Computed values

Q: What does r2SCAN+rVV10 give for Cs2TiS4 in C2221?
A: The crystal density is 3.69 g/cm^3, the energy above the lowest-energy combination of other phases is 38 meV atom⁻¹ and the cohesive energy (E$_{coh}$) is 4.08 eV per atom.

Q: What does r2SCANh give for Ni3TeO6 in R-3?
A: The largest local moment is 1.71 μB, the spontaneous magnetization is 0.00 T and the energy change from FM to the most stable non-FM ordering is -5 meV per magnetic atom.
Experimentally, Ni3TeO6 (R3) has an ordered moment of 1.93 μB (for Ni, taken as equal on the three Ni sites, at 1.5 K, by neutron diffraction, on a powder).

Task: estimate the DFT-r2SCAN result for hexagonal LiAuGa in P$\bar{6}$2m, #189.
Answer: crystal density 9.43 g/cm^3, cohesive energy (E$_{coh}$) 3.07 eV per atom and DOS at E$_F$ 0.27 per eV per atom

Q: What does DFT-HSE06 give for monoclinic Mn$_5$O$_8$ in C2/m, #12?
A: The largest local moment is 4.13 μB, the spontaneous magnetization is 0.00 T and the energy change from FM to the most stable non-FM ordering is -17 meV per magnetic atom.
Experimentally, it has an ordered moment of 2.4 μB (for Mn, 9 K, neutron powder diffraction).

Task: estimate the DFT-r2SCAN result for hexagonal PrMnCo$_4$ in P6$_3$/mmc, #194.
Answer: E$_f$ -0.03 eV per atom

Q: What does DFT-r2SCAN give for cubic CrMnOsAl in F$\bar{4}$3m, #216?
A: The crystal density is 9.85 g/cm^3, the energy above the lowest-energy combination of other phases is -26 meV atom⁻¹, the cohesive energy (E$_{coh}$) is 4.91 eV per atom and the DOS at E$_F$ is 0.31 per eV per atom.

Q: What does r2SCAN+rVV10 give for tetragonal NaCuTe in I4mm, #107?
A: The E$_f$ is -0.57 eV per atom.

Q: What does DFT-r2SCAN give for monoclinic Mn$_5$B$_{16}$ in P2/m, #10 (remark: the magnetic order is undecided)?
A: The magnetization M is 0.02 μB per atom.